1. PtW [Pmma]: PBE polycrystalline transverse sound velocity 2.708 km s⁻¹, Debye temperature from elastic wave velocities 360.2 K
2. In2SeS [Pmn21]: PBEsol polycrystalline transverse sound velocity 1.843 km s⁻¹, Debye temperature from elastic wave velocities 209.9 K
3. cubic mercury(II) fluoride: PBEsol (remark: doubtful) polycrystalline transverse sound velocity 1.238 km s⁻¹, Debye temperature from elastic wave velocities 173.3 K
4. 4H-germanium: GFN1-xTB (tight binding) polycrystalline transverse sound velocity 2.539 km s⁻¹, Debye temperature from elastic wave velocities 291.4 K [measured: Ge (cubic, Fd-3m): transverse speed of sound 3.207 km/s (0 K); Ge (phase not stated): Debye temperature 366 K (1 to 4 K, calorimetric)]
5. Si [Ia-3]: PET-OMat-S (machine-learned potential) polycrystalline transverse sound velocity 4.485 km s⁻¹, Debye temperature from elastic wave velocities 560.9 K [measured: Debye temperature 517 K (polycrystal, calorimetric, low-temperature heat capacity); Si (cubic, Fd-3m): transverse speed of sound 5.3 km/s]
6. Al₂Ga₃InP₆ [P3m1]: PBEsol polycrystalline transverse sound velocity 3.481 km s⁻¹, Debye temperature from elastic wave velocities 417.5 K
7. LiPSe₂ [Cc]: PBE polycrystalline transverse sound velocity 1.913 km s⁻¹, Debye temperature from elastic wave velocities 224.8 K
8. rutile MnF2 [P42/mnm]: PBE polycrystalline transverse sound velocity 2.663 km s⁻¹, Debye temperature from elastic wave velocities 374.7 K [measured: transverse speed of sound 2.764 km/s (rutile, 293 K, Hill average of single-crystal constants, pulse ultrasonic), Debye temperature 367 K (rutile, from elastic constants)]
9. Sc₂OSeTe [P1]: MACE-MPA-0 (machine-learned potential) polycrystalline transverse sound velocity 2.100 km s⁻¹, Debye temperature from elastic wave velocities 256.2 K
10. HfSi₅N₈ [Pm]: GFN1-xTB (tight binding) polycrystalline transverse sound velocity 3.583 km s⁻¹, Debye temperature from elastic wave velocities 523.5 K
11. ordered Sn₀.₅Ge₀.₅ [P3̄m1]: r2SCAN polycrystalline transverse sound velocity 2.199 km s⁻¹, Debye temperature from elastic wave velocities 237.2 K
12. LiCsO [Cmcm]: PBE+U+D3 polycrystalline transverse sound velocity 1.168 km s⁻¹, Debye temperature from elastic wave velocities 133.0 K
13. SnCuO₂ [I4mm]: PBE+D3(BJ) polycrystalline transverse sound velocity 1.990 km s⁻¹, Debye temperature from elastic wave velocities 267.2 K
14. Ba₂AlNbO₆ (barium aluminum niobate) [Fm3̄m]: PBEsol polycrystalline transverse sound velocity 3.996 km s⁻¹, Debye temperature from elastic wave velocities 568.1 K
15. LiInOTe [Pmm2]: PBE polycrystalline transverse sound velocity 1.602 km s⁻¹, Debye temperature from elastic wave velocities 190.9 K
16. Al₃PAs₂ [I4̄m2]: RPBE polycrystalline transverse sound velocity 3.658 km s⁻¹, Debye temperature from elastic wave velocities 424.5 K
17. dhcp aluminium [P6₃/mmc]: r2SCAN+D3(BJ) polycrystalline transverse sound velocity 3.867 km s⁻¹, Debye temperature from elastic wave velocities 514.7 K [measured: Al (Fm-3m): transverse speed of sound 3.13 km/s (polycrystal, commercial purity foil, ultrasonic velocity), Debye temperature 428 K (compiled low-temperature limit)]
18. Cd₂Sb₂O₇ (cadmium pyroantimonate) [C2/m]: PBE polycrystalline transverse sound velocity 2.054 km s⁻¹, Debye temperature from elastic wave velocities 271.5 K
19. rock salt gallium(III) nitride: PBE+D3 polycrystalline transverse sound velocity 4.565 km s⁻¹, Debye temperature from elastic wave velocities 705.9 K [measured: GaN (P63mc): transverse speed of sound 4.44 km/s (from the single-crystal elastic constants), Debye temperature 600 K (298 K)]
20. Zn₅CdTe₆ [C222]: LDA polycrystalline transverse sound velocity 2.069 km s⁻¹, Debye temperature from elastic wave velocities 234.9 K
21. rhodochrosite (manganese(II) carbonate): PBE polycrystalline transverse sound velocity 3.361 km s⁻¹, Debye temperature from elastic wave velocities 511.2 K
22. TiSi₂GeO₈ [P1̄]: PBEsol polycrystalline transverse sound velocity 5.706 km s⁻¹, Debye temperature from elastic wave velocities 911.6 K
23. L12 MnPt₃ [Pm3̄m], cell parameters taken from Pt₃Zn: PBE polycrystalline transverse sound velocity 2.284 km s⁻¹, Debye temperature from elastic wave velocities 307.4 K
24. FeRuS₄ [P2/m]: PBEsol polycrystalline transverse sound velocity 4.678 km s⁻¹, Debye temperature from elastic wave velocities 638.3 K